Calculated properties

Task: estimate the DFT-PBEsol result for ordered YCd0.25Hg0.75 [Im-3m, cubic].
Answer: ρ 8.981 g cm⁻³, mean NN distance 3.179 Å, unit-cell edge length a 7.341 Å, mean nearest-neighbour (NN) distance of cadmium for a coordination number of 8 3.179 Å and mean nearest-neighbour (NN) distance of mercury for a coordination number of 8 3.179 Å

Task: estimate the DFT-PBEsol result for palladium sulfide (PdS) [P42/mmc, tetragonal].
Answer: ρ 6.224 g cm⁻³, mean NN distance 2.314 Å, unit-cell edge length a 3.480 Å, lattice parameter c 6.101 Å and average distance from the S site to its 4 nearest neighbors 2.314 Å
In the lab, PdS (P42/m) shows a density of 6.6 g/cm³ (298 K).

Q: What does DFT-PBEsol give for AgIn3 intermetallic [P-6m2, hexagonal]?
A: The ρ is 8.270 g cm⁻³, the mean NN distance is 3.020 Å, the unit-cell edge length a is 3.218 Å, the lattice parameter c is 10.12 Å and the average distance from the In site to its 12 nearest neighbors is 3.212 Å.

Q: What does DFT-PBEsol give for ordered AlP0.75As0.25 [P-4m2, tetragonal]?
A: The ρ is 2.719 g cm⁻³, the mean NN distance is 2.384 Å, the unit-cell edge length a is 3.906 Å, the lattice parameter c is 11.04 Å and the average distance from the Al site to its 4 nearest neighbors is 2.392 Å.

Task: estimate the DFT-PBEsol result for rhenium boride (ReB2) [R-3m, rhombohedral].
Answer: ρ 13.07 g cm⁻³, mean NN distance 1.910 Å, unit-cell edge length a 2.957 Å and average distance from the Re site to its 10 nearest neighbors 2.326 Å
Measurements on ReB2 (hexagonal, P63/mmc) find a density of 12.68 g/cm³ (theoretical density).

Q: What does DFT-PBEsol give for ordered CaTe0.25S0.75 [Pm-3m, cubic]?
A: The ρ is 3.211 g cm⁻³, the mean NN distance is 2.917 Å, the unit-cell edge length a is 5.835 Å, the mean nearest-neighbour (NN) distance of sulfur for a coordination number of 6 is 2.917 Å and the mean nearest-neighbour (NN) distance of tellurium for a coordination number of 6 is 2.917 Å.

Q: What does DFT-PBEsol give for RuCu2Al3 [P4/mmm]?
A: The ρ is 6.559 g cm⁻³, the mean NN distance is 2.555 Å, the unit-cell edge length a is 3.012 Å, the lattice parameter c is 8.624 Å and the average distance from the Ru site to its 8 nearest neighbors is 2.539 Å.

Task: estimate the DFT-r2SCAN result for P-Ti3AlC ((001) biaxial strain, ε = -2.25%).
Answer: ρ 4.339 g cm⁻³, mean NN distance 2.219 Å, shortest Ti–X distance (X in the first shell) 2.037 Å, first-shell Ti bond distance (max.) 2.106 Å and strain perpendicular to the (001) plane 1.067 %

Q: What does DFT-PBEsol give for ordered Na0.75Li1.25O [P-43m, cubic]?
A: The ρ is 2.203 g cm⁻³, the mean NN distance is 2.135 Å, the unit-cell edge length a is 5.019 Å, the mean nearest-neighbour (NN) distance of lithium for a coordination number of 4 is 2.151 Å and the mean nearest-neighbour (NN) distance of sodium for a coordination number of 4 is 2.215 Å.

Task: estimate the DFT-PBEsol result for vanadium arsenide (VAs) [P63/mmc, hexagonal].
Answer: ρ 7.119 g cm⁻³, mean NN distance 2.475 Å, unit-cell edge length a 3.222 Å, lattice parameter c 6.532 Å and average distance from the As site to its 6 nearest neighbors 2.475 Å
Experimentally, VAs (Pnma) has a density of 6.28 g/cm³.

Q: What does DFT-r2SCAN give for MgGeO3 [R-3c, rhombohedral]?
A: The ρ is 4.445 g cm⁻³, the mean NN distance is 1.787 Å, the unit-cell edge length a is 5.117 Å, the lattice parameter c is 14.32 Å and the average distance from the Ge site to its 3 nearest neighbors is 1.715 Å.
Measurements on MgGeO3 (ilmenite, R-3) find a density of 4.97 g/cm³.

Task: estimate the DFT-PBEsol result for CsCl-type CsBr [Pm-3m, cubic].
Answer: ρ 4.646 g cm⁻³, mean NN distance 3.669 Å, unit-cell edge length a 4.237 Å and average distance from the Br site to its 8 nearest neighbors 3.669 Å
As measured, it has a density of 4.456 g/cm³ (CsCl structure) and a = 4.296 Å (CsCl type).

Q: What does DFT-r2SCAN give for thallium sodium rhodium fluoride (Tl2NaRhF6) [Fm-3m, cubic]?
A: The ρ is 7.091 g cm⁻³, the mean NN distance is 2.218 Å, the unit-cell edge length a is 8.470 Å and the average distance from the Tl site to its 12 nearest neighbors is 2.997 Å.
In the lab, it shows a density of 7 g/cm³ (elpasolite, powder) and a = 8.526 Å.

Q: What does DFT-PBEsol give for Cu2O [Pn-3m] (+1.5% uniaxial strain along [001])?
A: The ρ is 6.265 g cm⁻³, the mean NN distance is 1.833 Å, the shortest O–X distance (X in the first shell) is 1.833 Å, the first-shell O bond distance (max.) is 1.833 Å and the average transverse strain is -0.705 %.
In the lab, unstrained Cu2O (cubic, Pn-3m) shows a density of 6 g/cm³ (298 K).

Task: estimate the DFT-r2SCAN result for NaSbF6 [Fm-3m, cubic] (at a pressure of 2.5 GPa).
Answer: ρ 3.250 g cm⁻³, mean NN distance 1.918 Å, shortest Sb–X distance (X in the first shell) 1.883 Å and first-shell Sb bond distance (max.) 1.883 Å

Q: What does DFT-PBEsol give for AuIn2 intermetallic [Fm-3m, cubic] ((001) biaxial strain, ε = -2%)?
A: The ρ is 10.31 g cm⁻³, the mean NN distance is 2.817 Å, the shortest Au–X distance (X in the first shell) is 2.817 Å, the first-shell Au bond distance (max.) is 2.817 Å and the strain perpendicular to the (001) plane is 2.604 %.
Experiment gives unstrained AuIn2 (Fm-3m) a density of 10.3 g/cm³.

Task: estimate the DFT-PBEsol result for cubic BAs [F-43m] (+1.2% biaxial strain in the (110) plane).
Answer: ρ 5.107 g cm⁻³, mean NN distance 2.077 Å, shortest As–X distance (X in the first shell) 2.077 Å, first-shell As bond distance (max.) 2.091 Å and strain perpendicular to the (110) plane -0.340 %
Experiment gives unstrained BAs (zincblende, F-43m) a density of 5.22 g/cm³ (300 K).

Task: estimate the DFT-PBEsol result for Ga3PBi2 [I-4m2, tetragonal].
Answer: ρ 6.649 g cm⁻³, mean NN distance 2.575 Å, unit-cell edge length a 4.246 Å, lattice parameter c 18.23 Å and average distance from the Bi site to its 4 nearest neighbors 2.692 Å

Task: estimate the DFT-PBEsol result for IrCuAl2 intermetallic [P4/mmm, tetragonal].
Answer: ρ 9.783 g cm⁻³, mean NN distance 2.567 Å, unit-cell edge length a 2.965 Å, lattice parameter c 5.979 Å and average distance from the Ir site to its 8 nearest neighbors 2.591 Å

Task: estimate the DFT-PBEsol result for aluminum nitride (Al2N) [I41/amd, tetragonal].
Answer: ρ 3.293 g cm⁻³, mean NN distance 1.959 Å, unit-cell edge length a 4.245 Å, lattice parameter c 7.607 Å and average distance from the Al site to its 3 nearest neighbors 2.069 Å

Task: estimate the DFT-r2SCAN result for calcium silicide (CaSi2) [I4/mmm, tetragonal].
Answer: ρ 2.219 g cm⁻³, mean NN distance 2.439 Å, unit-cell edge length a 4.224 Å, lattice parameter c 8.074 Å and d_avg (Si site to first-shell neighbours) 2.186 Å
As measured, CaSi2 (R-3m) has a density of 2.5 g/cm³ (298 K).

Q: What does DFT-PBEsol give for RuCuTi2 [P4/mmm]?
A: The ρ is 7.697 g cm⁻³, the mean NN distance is 2.630 Å, the unit-cell edge length a is 3.054 Å, the lattice parameter c is 6.021 Å and the average distance from the Ti site to its 14 nearest neighbors is 2.807 Å.

Task: estimate the DFT-PBEsol result for alpha-Hf.
Answer: ρ 13.77 g cm⁻³, mean NN distance 3.092 Å, unit-cell edge length a 3.154 Å, lattice parameter c 4.998 Å and average distance from the Hf site to its 12 nearest neighbors 3.123 Å
Measurements on it find a density of 13.31 g/cm³ (hexagonal, 298 K) and a = 3.197, c = 5.057 Å (alpha, close-packed hexagonal).

Task: estimate the DFT-PBEsol result for CaB6 [Pm-3m].
Answer: ρ 2.474 g cm⁻³, mean NN distance 1.860 Å, unit-cell edge length a 4.130 Å and average distance from the Ca site to its 24 nearest neighbors 3.036 Å
In experiments on it, the density is 2.49 g/cm³ (cubic) and a = 4.15 Å (CaB6 type (D21)).